Simulation summary

DFT (PBEsol) predicts that tetragonal K3NaS2 (space group P-4m2) has a low-frequency dielectric constant of 7.4. r2SCAN meta-GGA gives BeZnS2 (space group P-4m2) (-3% biaxial strain in the (001) plane) an a of 3.501 angstrom, a cell length c of 5.336 angstrom, a mass per unit volume of 3.516 g/cc, a mean nearest-neighbour distance of 2.160 angstrom, a min. Zn–1NN distance of 2.292 angstrom and a largest Zn–ligand distance in the first coordination shell of 2.292 angstrom. r2SCAN meta-GGA gives tetragonal GeTiY (space group P4/nmm) (keeping the YZrGe lattice) a min. optical phonon freq. at Γ (imag. as negative) of 102.0 cm-1. PBEsol+D3(BJ) gives epsilon-Cu3Sn (space group Pmmn) (under biaxial strain of -3.6% in the (010) plane, other dimensions fixed) an average DOS within approximately ±0.2 eV of the Fermi level of 0.244 states/eV per atom. DFT (PBEsol) predicts that SnGe6Si (space group P3m1) has a ΔE_f of 0.06 eV per atom. r2SCAN meta-GGA predicts that hexagonal PSi2Zr6 (space group P-62m) has a phonon-limited in-plane resistivity ρ_ab at 300 K of 62.68 μΩ·cm, a phonon contribution to the c-axis resistivity at 300 K of 14.39 μΩ·cm, an EPC constant λ of 0.154 and an electron mean free path λ (300 K) of 12.41 nm. r²SCAN+SOC gives tetragonal CdGaZr4 (space group I422) (+1% axial strain in the [110] direction) an average DOS within approximately ±0.2 eV of the Fermi level of 0.968 states/eV per atom, a strain energy per atom of 0.608 meV per atom and a longitudinal stress in uniaxial tension (+) or compression (−) of 0.992 GPa. HSE06 hybrid DFT gives Hg2SnTe2Se2 (space group P2) (at 6 GPa) a theoretical bandgap energy of 0.72 eV. PET-OMAD-S (machine-learned potential) predicts that Al4PAs2Sb (space group R3m) (at 1.5 GPa) has a Tr(κ_L)/3 at 300 K of 21.28 W/(m K), a lattice thermal conductivity perpendicular to the c axis at 300 K of 25.79 W/(m K) and a Tr(κ_L)/3 at 300 K with zero isotopic mass variance of 21.40 W/(m K). SevenNet-l3i5 (machine-learned potential) predicts that orthorhombic Ge4SSe2Te (space group Cmmm) (remark: without LO-TO splitting) has a highest Γ-point phonon frequency of 182 cm-1. HSE06 hybrid DFT gives hexagonal AsBaSi (space group P-6m2) (remark: doubtful: it includes the strain energy of another functional's geometry) a ΔE_f of -0.54 eV per atom. PET-MAD-S 1.6 (machine-learned potential) gives monoclinic CsFH (space group C2/m) (remark: without LO-TO splitting) a highest Γ-point phonon frequency of 4230 cm-1. vdW-DF-C09 predicts that monoclinic In2LuN4Sc (space group P2/m) has a theoretical bandgap energy of 1.55 eV. r2SCAN meta-GGA predicts that trigonal Ge2HfLaPt2 (space group P-3m1) has a ΔE_f of -1.09 eV per atom. r2SCAN meta-GGA gives hexagonal B2Ba3O12Ti3 (space group P-62m) (biaxial ε_∥ = +1.6%, (0001) plane) an a of 8.940 angstrom, a cell length c of 3.767 angstrom, a mass per unit volume of 4.899 g/cc, a mean nearest-neighbour distance of 1.817 angstrom, a min. Ba–1NN distance of 2.758 angstrom and a largest Ba–ligand distance in the first coordination shell of 3.299 angstrom. Experimentally, unstrained B2Ba3O12Ti3 (P-62m) has a = 8.738, c = 3.942 Å (diffraction). DFT (PBEsol) gives TaB (space group Cmcm) a volume of 11.1 A^3/atom. When TaB (Cmcm) is measured, the volume is 11.21 Å³/atom (diffraction).